Calculated properties

SrSc2Se4 (P2/m, monoclinic) | r2SCAN+rVV10 | r2SCAN phonon thermal conductivity in the a direction at 300 K from Boltzmann transport theory 4.42 W/(m K) | lattice contribution to the thermal conductivity along b at 300 K (Boltzmann transport, r2SCAN meta-GGA) 5.65 W/(m K) | lattice thermal conductivity along [001] at 300 K obtained by solving the BTE with r2SCAN force constants 3.12 W/(m K) | phonon MFP at 50% of cumulative κL at 300 K from the Boltzmann transport equation with r2SCAN 21.0 nm | isotropic average of the lattice thermal conductivity tensor at 300 K without isotopic disorder (phonon Boltzmann equation, r2SCAN meta-GGA) 4.36 W/(m K) | Γ_4ph/Γ_total of heat-carrying phonons at 300 K (r2SCAN, BTE) 5.0 %
Lu2Zr4O11 (Cm, monoclinic) | r²SCAN | average volume per atom 12 Å^3/atom
Ca3SnTe4 (Cmcm, orthorhombic) | r2SCAN+rVV10 | E_form -1.5 eV/atom
Pb4HfTi3O12 (I4mm, tetragonal) | HSE | calculated E_gap 3.4 eV
NaTaO3 (R3c, rhombohedral) | at 0 K, r2SCAN+rVV10 | maximum rij^S 62.69 pm/V | clamped (n³r)_max 623.1 pm/V | highest ratio of constant-strain n³r to relative permittivity along the field 5.11 pm/V
Ni5Cu4Be4Ge (P4/mmm, tetragonal) | r²SCAN | mass per unit volume 7.67 g/cm³ | energy relative to competing phases 91 meV/atom | E_coh per atom 4.34 eV/atom | density of states at the Fermi level 0.34 per eV per atom
GeSe (C2/m, monoclinic) | HSE | calculated direct band gap 1.57 eV | calculated band gap including spin-orbit coupling 0.88 eV; vs lab value: GeSe (orthorhombic layered, Pnma): smallest direct gap = 1.21 eV (300 K, photoreflectance); GeSe (orthorhombic): band gap = 1.2 eV (approximate value)
Si2Te3 (C2) | HSE06+D3 | calculated direct band gap 1.74 eV | mass per unit volume 4.87 g/cm³ | energy relative to competing phases 11 meV/atom; vs lab value: Si2Te3 (hexagonal, P-31c): band gap = 1.89 eV, density = 4.5 g/cm³
LaNi2B2C (I4/mmm), (110) surface, no spin | r²SCAN | surface energy σ 1.5 J/m²
Mg2Nb2Ag5In (P4mm, tetragonal), (111)-oriented surface | GGA-PBEsol | surface energy σ 1.3 J/m²
Cu2ZnTiTe4 (P31, trigonal) | r²SCAN | bulk modulus 30 GPa
LaCo3O6 (C2/m) | r²SCAN | mass per unit volume 5.92 g/cm³ | energy relative to competing phases -11 meV/atom | E_coh per atom 5.47 eV/atom
CaCuZn4 (P-6m2, hexagonal) | r²SCAN | phonon-limited resistivity at 300 K along the most conductive direction (r2SCAN) 11.23 μΩ cm | resistivity anisotropy ρ_max/ρ_min (r2SCAN) 1.82 | phonon-limited resistivity at 77 K from the Ziman formula (r2SCAN) 2.94 μΩ cm | temperature coefficient of the phonon-limited resistivity at 300 K in r2SCAN 0.352 % per K | r2SCAN Drude scattering time τ at 300 K 7.5 fs | r2SCAN plasma frequency 6.38 eV
Sr2ScSbO6 (P21/c) | r²SCAN | shear modulus of elasticity 88 GPa | E 224 GPa
Ni3Be4Si2 (R3m) | phonons alone in r2SCAN, at 300 K | electron mean free path λ at 300 K (r2SCAN) 12.3 nm
BaAg4Cd (P-6m2, hexagonal) | r²SCAN | mass per unit volume 8.04 g/cm³ | energy relative to competing phases 8 meV/atom | E_coh per atom 2.62 eV/atom | density of states at the Fermi level 0.38 per eV per atom
calcite-type VBO3, double counting: following, bands: r2scan, kelvin: 600, wavelength: 633 | r2SCAN+DMFT at 600 K with no U on the anions, paramagnetic, at long wavelengths | long-wavelength refractive index from DMFT 2.10
Ba5Ti2N6 (P-1, triclinic) | HSE | E_form -1.1 eV/atom
NaSc2ZrO2N2 (R-3m, rhombohedral) | r2SCAN+rVV10 | E_form -2.7 eV/atom
CuTa2O6 (Pbcn, orthorhombic) | r²SCAN | largest site-resolved magnetic moment 0.70 μ_B | magnetization 0.00 T | ferromagnetic stabilization energy relative to the lowest competing magnetic order -7 meV per magnetic atom
LuScSe2 (P4/mmm, tetragonal) | GGA-PBEsol | E_form -1.6 eV/atom
τ-MnAl | r²SCAN | largest site-resolved magnetic moment 3.16 μ_B | magnetization 0.00 T | Fermi-level spin polarization magnitude 0.00 % | ferromagnetic stabilization energy relative to the lowest competing magnetic order -47 meV per magnetic atom; vs lab value: MnAl (L1_0, P4/mmm): saturation magnetisation = 0.704 T (298 K); MnAl (τ, P4/mmm): ordered moment = 1.94 μB (for Mn)
TiSn7O16 (Immm) | r²SCAN | bulk modulus 210 GPa
MoB2 (P63/mmc, hexagonal) | r²SCAN | average volume per atom 10 Å^3/atom; vs lab value: MoB2 (P6/mmm): volume = 8.27 Å³/atom (diffraction)
ReIrSi3 (Pbcn, orthorhombic) | HSE | calculated E_gap 1.1 eV
Cu9Sc5Se12 (Cm) | HSE | calculated direct band gap 1.46 eV
LiNbO3-type ZnGeO3 (R3c, rhombohedral) | r²SCAN | average volume per atom 10 Å^3/atom
(As2F2)(AsCl3)6 (P-1, triclinic) | the Bethe-Salpeter equation (on r2SCAN's bands) | Bethe-Salpeter binding energy Eb of the first singlet exciton 2.163 eV | offset above S1 of the lowest singlet exciton that is not optically dark 612 meV | singlet–triplet energy gap ΔEST 1538.2 meV
AlSiS (R-3m), orbitals: Al S Si | r2SCAN+D4 | calculated electronic band gap of an unsupported layer 1.27 eV
Be2BPN4 (Pmm2), temperature: 300 | Boltzmann equation in PET-MAD, on a structure that the potential relaxed and DFT didn't | average lattice thermal conductivity at 300 K from the Boltzmann transport equation with a machine-learned potential 209.77 W/(m K) | maximum directional lattice thermal conductivity κ_lat at T = 300 K (BTE with MLIP force constants) 307.61 W/(m K) | lowest directional lattice thermal conductivity at 300 K from the Boltzmann transport equation with a machine-learning interatomic potential 152.48 W/(m K) | lattice thermal conductivity anisotropy ratio κ_max/κ_min at 300 K (BTE, machine-learned potential) 2.02 | Tr(κL)/3 of the isotope-pure crystal at 300 K from the phonon Boltzmann equation with an ML interatomic potential 221.46 W/(m K) | phonon ⟨Γ/ω⟩ at 300 K (MLIP, BTE) 0.16 %
BeBON (P-6m2) | r2SCAN+rVV10 | E_form -2.1 eV/atom
Ca3Sc4O8 (R-3m, rhombohedral), pH: 7 | a Pourbaix diagram (r2SCAN, with tabulated energies of ions and oxides) | Pourbaix decomposition energy at pH 7 and 0 V 0.62 eV/atom | fraction of non-O, non-H atoms dissolved or released as gas at pH 7 and 0 V 43 % | V(O-containing solid products)/V(parent) at pH 7, E = 0 V 0.6